Calculated properties

At the r2SCAN level, Mn3Ni2O8 [P-1] shows a bulk modulus of 182 GPa.
According to r2SCAN, GaNiMn2 [I4/mmm] has a bulk modulus of 118 GPa.
According to r2SCAN+U, In2CuO4 [Imma] has a bulk modulus of 146 GPa.
At the r2SCAN+D4 level, As2Te3 [P21/c] shows a bulk modulus of 18 GPa. Experiment gives As2Te3 (C2/m) a bulk modulus of 24 GPa (powder, high-pressure X-ray diffraction).
According to r2SCAN, Zr2GaScNaN5 [P3m1] has a bulk modulus of 155 GPa.
At the r2SCAN level, ZrLuO3F [Pc] shows a bulk modulus of 160 GPa.
According to r2SCAN+rVV10, MoFeSi2N4F2 [Cm] has a bulk modulus of 100 GPa.
At the r2SCAN level, WZnN2 [R3m] shows a bulk modulus of 288 GPa.
According to r2SCAN, LiNa5B6O12 [P1] has a bulk modulus of 160 GPa.
According to r2SCAN+U+rVV10, 3R-CuLaO2 has a bulk modulus of 110 GPa. Experimentally, it has a bulk modulus of 154 GPa (delafossite, powder, 298 K, 3rd-order Birch-Murnaghan fit, high-pressure XRD).
At the r2SCAN level, BiTlO4 [P21/c] shows a bulk modulus of 121 GPa.
At the r2SCAN level, NbRuLi2O6 [Pc] shows a bulk modulus of 134 GPa.
At the r2SCAN level, ReFe3O8 [C2] shows a bulk modulus of 90 GPa.
According to r2SCAN, V2Pd4Cu [Immm] has a bulk modulus of 174 GPa.
According to r2SCAN, Sc6Fe16Si7 [I4/mmm] has a bulk modulus of 127 GPa.
At the r2SCAN+U level, Fe10CoMg4O20 [I41/a] shows a bulk modulus of 176 GPa.
At the r2SCAN level, Nb2O3 [C2/c] shows a bulk modulus of 232 GPa.
According to r2SCAN+rVV10, SiTeS [Cc] has a bulk modulus of 25 GPa.
At the r2SCAN level, AgPd3Se [Pa-3] shows a bulk modulus of 125 GPa.
According to r2SCAN+rVV10, CeCsSiSe4 [P212121] has a bulk modulus of 22 GPa.
At the r2SCAN level, Y9Fe4Ni2 [P-1] shows a bulk modulus of 55 GPa.
According to r2SCAN, GaIn2CoO6 [Amm2] has a bulk modulus of 187 GPa.
At the r2SCAN level, MgC2 [P42/mnm] shows a bulk modulus of 83 GPa.
According to r2SCAN, GaZn3Mn4 [Im-3m] has a bulk modulus of 82 GPa.